ordered CdS₀.₄Se₀.₂Te₀.₄ (space group Cm), P_S (site 2 of 2), substitution level 1/6; r²SCAN+D3(BJ)-ATM; calculated widest gap near the Fermi level 0.582 eV; calculated gap between filled and empty levels 0.000 eV
B1 NbC, neutral Nᵢ, 54-atom supercell; optB88-vdW; density of states within about 0.4 eV of the Fermi level 0.360 states/eV per atom
Bi₃SbS₂Te₄ (space group Cm); r²SCAN+rVV10; formation energy -0.3 eV per atom
ordered In₀.₅Al₀.₅N (space group Pmn2₁); GGA-PBE (remark: doubtful); mean electronic relative permittivity 6.355; long-wavelength refractive index (mean over directions) 2.521
ordered Hf₀.₅Zr₀.₅O₂ (010) surface (space group P2₁/m), 7.2-Å-thick slab; r²SCAN (remark: doubtful: it includes the strain energy of another functional's geometry); surface energy 1.2 J/m²
Ca₄Se₃SO₁₂ (space group Pm); GGA-PBE; mean distance from Se to its 3 nearest neighbours 1.738 Å; mean distance from S to its 3 nearest neighbours 1.561 Å
PbCdSnTe₃ (space group P3m1), neutral Pbᵢ, 24-atom supercell; r²SCAN; density of states within about 0.4 eV of the Fermi level 0.247 states/eV per atom
Si₂CN₄ (100) surface (space group Aea2), 11.1-Å-thick slab; GGA-PBE; mean distance to the nearest neighbour 1.487 Å; distance between the film's outermost nuclei 9.560 Å; shortest distance between two atoms 1.201 Å
ordered Sn₀.₂₅Ge₀.₃₇₅Si₀.₃₇₅ (space group R3m); GGA-PBEsol; formation energy 0.1 eV per atom
zinc-blende GaSb (space group F-43m); r²SCAN; volume 29 Å³ per atom
Al₃Ga₃P₂As₃Sb (space group Cm); SCAN (remark: doubtful: it includes the strain energy of another functional's geometry); energy of mixing from Ga6P2As3Sb and Al6P2As3Sb in the Cm structure -2.459 meV/atom
ordered In₀.₅Ga₀.₅Bi (space group R-3m); GGA-PBE; lattice constant a 4.310 Å; lattice constant c 21.72 Å; density 8.591 g/cm³; mean distance to the nearest neighbour 3.031 Å; shortest distance between two atoms 2.981 Å
Hf4SeS3Te4, sheet; GGA-PBE (remark: doubtful: the cell and its end members may not have kept one structure); energy of mixing from HfSeTe and HfSTe as such sheets -0.908 meV/atom
VTi₃Si₄ (space group Pmmm); r²SCAN; density of states within about 0.4 eV of the Fermi level 0.582 states/eV per atom
ilmenite NaBiO3 (space group R-3); HSE06@PBE; calculated widest gap near the Fermi level 2.409 eV; calculated gap between filled and empty levels 2.409 eV; vs experiment: band gap = 2.53 eV
In2PSb (space group R-3m), Sn substituting for Sb, 25% Sn; GGA-PBEsol; density of states within about 0.4 eV of the Fermi level 0.432 states/eV per atom
Ni2SbPS6 (space group P31m), sheet, 1 layer; rev-vdW-DF2; mean distance to the nearest neighbour 2.219 Å; height between the outermost atoms 3.392 Å; lattice constant a 5.937 Å
ordered Cd₀.₅Hg₀.₅Se (11-20) surface (space group P3m1), 8.8-Å-thick slab; PBE+D3(BJ) (remark: doubtful: it includes the strain energy of another functional's geometry); surface energy 0.3 J/m²
ordered Al₀.₅Ga₀.₅P₀.₂₅As₀.₅Sb₀.₂₅ (space group P2); PET-OMat-S (machine-learned potential); bulk modulus 61 GPa
hexagonal GaTe, 2D form, 2 layers thick; LDA; cleavage energy 0.2 J/m²
CrMo3C2N2 (space group P-6m2), (11-20) surface, 7.1 Å film; GGA-PBEsol (remark: doubtful); surface energy 3.1 J/m²
Cu₂TlSe₂ (space group I4/mmm), S_Se, 25% S substitution; r²SCAN; density of states within about 0.4 eV of the Fermi level 0.509 states/eV per atom
spinel MgGa₂O₄ (space group Fd-3m); SevenNet-l3i5 (machine-learned potential); formation energy -2.1 eV per atom
KMnS2 (space group C2/c), (001) surface, 7.3 Å film; RPBE+U (remark: doubtful: it includes the strain energy of another functional's geometry); surface energy 0.1 J/m²
β-Ge3N4 (space group P63/m), O substituting for N (site 1 of 2), 1 in 16; WC; calculated widest gap near the Fermi level 1.478 eV; calculated gap between filled and empty levels 0.000 eV
Zn4Sn2SiGeN8 (space group P1); r²SCAN; density 6.099 g/cm³; mean distance to the nearest neighbour 1.894 Å; lattice constant a 5.296 Å; lattice constant b 5.604 Å; lattice constant c 6.529 Å; mean distance from Si to its 4 nearest neighbours 1.759 Å
Ga3AlAs4 (space group I222), neutral Al-on-As antisite, under +0.5% of biaxial strain in the (100) plane, 32-atom cell; rev-vdW-DF2; calculated gap between filled and empty levels 0.000 eV
GaAlAsP (space group I212121), Ge substituting for As, 1 in 8; r²SCAN; calculated widest gap near the Fermi level 1.361 eV; calculated gap between filled and empty levels 0.000 eV
SnGe (space group R-3m); GGA-PBE (remark: doubtful: it includes the strain energy of another functional's geometry); formation energy 0.0 eV per atom
wurtzite-derived Zn₃WN₄; LDA; hole mass (harmonic mean over directions) 1.377 m_e
2H-SiC (10-10) surface, 5.3 Å film with H-terminated surfaces; PBE0@PBE; calculated smallest direct gap 5.277 eV; vs experiment: bulk SiC (3C, F-43m): smallest direct gap = 6.0 eV (298 K)
PbBr2 (space group P63mc), sheet, 3 layers; HSE03; calculated smallest direct gap 3.272 eV; vs experiment: bulk PbBr2 (Pnma): band gap = 4.1 eV (8 K, two-photon excitation spectroscopy)